First-principles data

ScZr [Pmma, No. 51] was studied in PET-OMAD, Reuss's bound at 300 K (on a structure that the potential relaxed and DFT didn't), where its Reuss bulk modulus at 300 K by a learned potential equals 67 GPa.
Within GGA-PBEsol, Hg$_{2}$Yb [P6/mmm, No. 191] is found to have a phonon-limited resistivity at 300 K along the best direction of 16.03 μΩ cm, a ratio of the highest to the lowest resistivity by direction of 1.76, a phonon-limited resistivity at 77 K by Ziman's formula of 5.34 μΩ cm, a rise of the phonon-limited resistivity with temperature at 300 K of 0.34 % per K, a Drude lifetime of the electrons at 300 K of 12.2 fs and a plasma energy in PBEsol of 4.22 eV.
DyNbO$_{6}$Pb$_{2}$ [R3, No. 146] was studied in r²SCAN, where its volume equals 15 Å³/atom.
Within r²SCAN, HoTiTaO6 [Pna21] (remark: 4f moments left out) is found to have a magnetic moment of 0.0 μB/atom.
Within linear response in PBEsol, BaAg2Zn [R-3m] is found to have an electron-phonon coupling λ of 0.45.
BaH$_{6}$Ni$_{2}$Rb [Fm-3m, No. 225] was studied in r²SCAN, where its largest atomic moment equals 0.91 μB, its magnetisation equals 0.00 T, its size of the spin polarisation at Fermi level equals 0.0 % and its lead of parallel spins over the best other order equals -156 meV per magnetic atom.
CCoRe [P6$_{3}$mc, No. 186] was studied in r²SCAN, where its density equals 13.53 g/cm³, its energy above competing phases equals 311 meV/atom, its cohesive energy equals 6.36 eV/atom and its states at Fermi level equals 0.40 per eV per atom.
Within r²SCAN, GeIn$_{2}$MgO$_{6}$ [R3, No. 146] is found to have a magnetic moment of 0.0 μB/atom.
Within r²SCAN, C$_{2}$CsRb [Pnma, No. 62] is found to have a calculated band gap of 3.6 eV.
In$_{2}$La$_{2}$Te [P6$_{3}$/mmc, No. 194] was studied in r2SCAN+rVV10, where its formation energy equals -1.1 eV/atom.
Within r2SCAN+rVV10, O$_{4}$Y$_{2}$ [P-3m1, No. 164] is found to have a calculated band gap of 3.4 eV.
Within HSE, InPS4 [I-4] is found to have a magnetic moment of 0.0 μB/atom.
B$_{4}$NbSc [P6/mmm, No. 191] (wavelength: 633, thickness: 10) was studied in r2SCAN, for the best-conducting or the mean polarisation (remark: above a zero of ε1 at 0.77 eV that is too damped to count), where its energy of the lowest plasmon for the best-conducting or the mean polarisation equals 21.91 eV.
YRh2 [Fd-3m] was studied in linear response in r2SCAN, where its electron-phonon coupling λ equals 0.29.
LiO$_{2}$Tl [I4$_{1}$/amd, No. 141] was studied in HSE, where its calculated least direct gap equals 2.46 eV.
TiZn12 [I4/mmm] was studied in a learned potential, at 300 K with vibrations, on a structure that the potential relaxed and DFT didn't, where its volume at 300 K with vibrations by a learned potential equals 15.04 Å³ per atom.
Within r2SCAN+rVV10, CaSb2Se2S2 [R-3m] is found to have a volume of 26 Å³/atom.
LiCaFeAs2 [P4/nmm] was studied in r²SCAN, where its magnetic moment equals 0.0 μB/atom.
Ra3BaI8 [Pm-3m] was studied in r2SCAN+rVV10, where its formation energy equals -2.0 eV/atom.
S$_{3}$TeTl$_{2}$ [Pnma, No. 62] was studied in r2SCAN+rVV10, where its lowest optical vibration at Γ equals -18 cm⁻¹ and its highest vibration at Γ, with the longitudinal shift equals 370 cm⁻¹.
Within r2SCAN, of the electrons alone, at long wavelengths, C$_{4}$O$_{5}$Zr [P1, No. 1] is found to have a birefringence of 0.449 and a refractive index of 1.955.
Within a learned potential, harmonic, on a structure that the potential relaxed and DFT didn't, Sr$_{2}$Si (distrontium silicide) [Fm-3m, No. 225] (element: Sr) is found to have a lowest optical phonon at Γ (negative if imaginary) by a learned potential of 124 cm⁻¹, a highest phonon at Γ without the LO shift by a learned potential of 186 cm⁻¹, a lowest phonon among the waves that double the cell (negative if imaginary) by a learned potential of 42 cm⁻¹, a most imaginary phonon (negative, or 0 if there is none) by a learned potential of 0 cm⁻¹, a top of the phonon spectrum by a learned potential of 236 cm⁻¹ and a mean phonon frequency by a learned potential of 128 cm⁻¹.
Within GGA-PBEsol, AlLiPt$_{2}$ [I4/mmm, No. 139] is found to have a resistivity at 300 K of 3 μΩ cm.
P$_{3}$Pd$_{3}$Sr$_{2}$ [Immm, No. 71] was studied in r²SCAN, where its volume equals 19 Å³/atom. Experiment gives P3Pd3Sr2 (Pmmm) a volume of 18.92 Å³/atom (diffraction).
Within r²SCAN, PrSn3 [Pm-3m] is found to have a density of 7.56 g/cm³, an energy above competing phases of 42 meV/atom and a states at Fermi level of 0.64 per eV per atom.
Within r²SCAN, orthorhombic DyKO6Ti2 [Pmc21] is found to have a hydrostatic piezoelectric coefficient of 19.3 pC/N, a least principal strain coefficient in a field along the polar axis of -4.8 pC/N, a largest piezoelectric shear coefficient of 73.2 pC/N and a largest coupling of a shear thickness vibration of 37.6 %.
Within r2SCAN+rVV10, InPSSn [P3m1, No. 156] is found to have a magnetic moment of 0.0 μB/atom.
Within r²SCAN, CsNb$_{3}$O$_{12}$SeTe [P6$_{3}$, No. 173] (remark: without LO-TO splitting) is found to have a highest zone-center phonon of 915 cm-1.
Within r²SCAN, Tl2Hg(SeO3)2 [R-3m] is found to have a highest vibration at Γ, without the longitudinal shift of 791 cm⁻¹, a strongest Raman line between 700 and 1400 cm⁻¹ of 791 cm⁻¹, a scattering efficiency of the strongest Raman line between 700 and 1400 cm⁻¹ of 302.4 10⁻⁹ per cm and steradian, a scattering efficiency of all the Raman lines between 700 and 1400 cm⁻¹, longitudinal ones aside of 302.4 10⁻⁹ per cm and steradian and a share of the strongest Raman line between 700 and 1400 cm⁻¹ in the area of all above 50 cm⁻¹, longitudinal ones aside of 20 %.
Within r²SCAN, KLaNb$_{4}$O$_{12}$ [Pccm, No. 49] is found to have a formation energy of -3.0 eV/atom.
Within G0W0 from r2SCAN, Na7LiO4 [P-43m] is found to have a calculated least direct gap by G0W0 with spin-orbit coupling of 4.86 eV and a calculated excess of the least direct gap over the band gap by G0W0 with spin-orbit coupling of 0.00 eV.
Within r²SCAN, GaInPt [F-43m, No. 216] is found to have a width of the hyperbolic range of photon energy of 0.00 eV, a chroma C* of 31, a lightness L* of 85, a redness a* of 3, a yellowness b* of 31 and a least plasma energy over polarisations of 8.06 eV.